Calculations on ordered Hf0.25Ti0.75O2 (space group Cmmm, orthorhombic) (-1% biaxial strain in the (001) plane) with DFT-PBE yield a calculated smallest direct gap of 2.157 eV.
With DFT (LDA), we obtain for Li2LuCl5 (space group I4/m, tetragonal) (-1.5% uniaxial strain along [110]) a calculated smallest direct gap of 4.692 eV.
With DFT-PBEsol, we obtain for BAl2As3 (space group P3m1) a calculated smallest direct gap of 0.385 eV.
Calculations on Al4Te2SeS (space group P3m1) with GW (G₀W₀@PBEsol) yield a calculated smallest direct gap of 2.070 eV.
Calculations on AlInO3 (space group R3c) (at 5 GPa) with DFT-PBE yield a calculated smallest direct gap of 2.389 eV.
With GW (G₀W₀@PBE), we obtain for GaP (+2% uniaxial strain along [110]) a calculated smallest direct gap of 2.565 eV. In experiments on unstrained GaP (F-43m), the smallest direct gap is 2.88 eV (0 K, optical absorption).
With HSE06@PBE, we obtain for InGa3B4O12 (space group R32, rhombohedral) (-2.4% biaxial strain in the (0001) plane) a calculated smallest direct gap of 4.592 eV.
With DFT-HSE06, we obtain for ScInGa2O6 (space group Cm, monoclinic) a calculated smallest direct gap of 3.554 eV.
Calculations on CdMgGa4O8 (space group F-43m, cubic) (-1% biaxial strain in the (001) plane) with HSE06@PBE yield a calculated smallest direct gap of 3.901 eV.
With DFT-r2SCAN, we obtain for a two-dimensional structure of HfSnS2Se2 (+3% biaxial strain in its plane) a calculated smallest direct gap of 0.733 eV.
Calculations on TiZrO4 (space group P21) with GLLB-SC yield a calculated smallest direct gap of 4.739 eV. In the lab, TiZrO4 (alloy, Pbcn) shows a band gap of 3.65 eV (diffuse reflectance at room temperature).
With GLLB-SC, we obtain for W2Mo2S3Se5 (space group P3m1, trigonal) (+1.6% biaxial strain in the (0001) plane, other dimensions held) a calculated smallest direct gap of 0.869 eV.
Calculations on TiWO5 (space group Pm) (on the lattice of SnWO5) with DFT-PBEsol yield a calculated smallest direct gap of 0.930 eV.
With DFT-PBE, we obtain for PbHgSeTe (space group P3m1, trigonal) (remark: doubtful: the gap is so narrow that the bands may be crossed or inverted) a calculated smallest direct gap of 0.436 eV.
Calculations on SrSn3Te4 (space group Pm-3m) with DFT-PBE yield a calculated smallest direct gap of 0.252 eV.
Calculations on ScInAl2O6 (space group Cm, monoclinic) with DFT-PBE yield a calculated smallest direct gap of 3.591 eV.
Calculations on AgBiO2 (space group C2/c, monoclinic) (on the lattice of NaBiO2) with DFT-HSE06 yield a calculated smallest direct gap of 1.643 eV.
Calculations on HfZrSn2O8 (space group Pm) with DFT-PBEsol yield a calculated smallest direct gap of 2.712 eV.
Calculations on Cs2GeCl6 (space group Fm-3m, cubic) (-2.25% biaxial strain in the (001) plane, other dimensions held) with rSCAN yield a calculated smallest direct gap of 2.415 eV.
Calculations on BaSnZr2O6 (space group Pmm2) (+0.5% biaxial strain in the (001) plane) with r2SCAN+SOC yield a calculated smallest direct gap of 3.274 eV.
Calculations on anti-litharge CuI (-2% uniaxial strain along [110]) with r2SCAN+rVV10 yield a calculated smallest direct gap of 1.979 eV. In experiments on unstrained CuI (zincblende, F-43m), the band gap is 3.1 eV.
With PBE0@PBE, we obtain for H2TeO4 (space group P212121) (-2.25% biaxial strain in the (001) plane) a calculated smallest direct gap of 4.393 eV.
Calculations on theta-Al2O3 with GW (G₀W₀@PBE) yield a calculated smallest direct gap of 7.593 eV. In the lab, Al2O3 (α (corundum), R-3c) shows a band gap of 9.0 eV (approximate value).
With HSE06@PBE, we obtain for Ba2ZrSnO6 (space group P4/mmm, tetragonal) a calculated smallest direct gap of 4.334 eV. Experimentally, BaZr0.5Sn0.5O3 (alloy, Pm-3m) has a band gap of 4.2 eV (UV-vis diffuse reflectance at room temperature).